First-principles data

| Crystal | Symmetry | System | observed | Functional | Remark | top zone-centre optical mode [cm⁻¹] |
|---|---|---|---|---|---|---|
| Li6CdCl8 | Fm-3m, #225 | - | - | MACE-MPA-0 (machine-learned potential) | without LO-TO splitting | 379 |
| ordered Ge0.25Si0.75O2 | C2/m, #12 | biaxially strained by -0.8% in the (001) plane | - | SevenNet-0 (machine-learned potential) | without LO-TO splitting | 922 |
| SrTi2HfO6 | P4/mmm, #123 | - | - | SevenNet-0 (machine-learned potential) | without LO-TO splitting | 766 |
| PbRu3O8 | Cmmm, #65 | - | - | SevenNet-0 (machine-learned potential) | without LO-TO splitting | 602 |
| RuAl | P-6m2, #187 | - | - | PET-OMat-S (machine-learned potential) | without LO-TO splitting | 379 |
| NbWMo2Se8 | Pmm2, #25 | - | - | GFN1-xTB (tight binding) | without LO-TO splitting | 297 |
| CdZn2Te3 | I-4m2, #119 | +1.5% shear deformation between [001] and [110] | - | PET-MAD-S 1.6 (machine-learned potential) | without LO-TO splitting | 184 |
| FePdNi2 | Pmm2 | - | - | PET-OMat-S (machine-learned potential) | without LO-TO splitting | 258 |
| BaLi4La | F-43m | - | - | PET-MAD-S 1.6 (machine-learned potential) | without LO-TO splitting | 295 |
| hexagonal diamond Si | - | biaxially strained by -1% in the (10-10) plane | unstrained Si (4-layer polytype, P63/mmc): highest zone-centre phonon = 516 cm⁻¹ (powder, Raman at room temperature) | PET-OMAD-S (machine-learned potential) | without LO-TO splitting | 505 |
| ordered In0.5Ga0.5Te | R3m, #160 | - | - | PBE+D3(BJ) | without LO-TO splitting | 241 |
| GaAlAsSb | Pmm2, #25 | at the lattice parameters of GaAlPSb | - | DFT-PBEsol | without LO-TO splitting | 365 |
| orthorhombic tridymite (SiO2) | C2221, #20 | - | SiO2 (rutile (stishovite), P42/mnm): highest zone-centre phonon = 967 cm⁻¹ (Raman scattering) | DFT-PBE | without LO-TO splitting | 1215 |
| TaS2 | - | ultrathin sheet | - | CHGNet 0.3.0 (machine-learned potential) | without LO-TO splitting | 336 |
| ordered In0.5Ga0.5Se | - | ultrathin sheet | - | PBE+D3(BJ) | without LO-TO splitting | 273 |
| CdSnNSb | P3m1, #156 | - | - | DFT-PBE | without LO-TO splitting | 529 |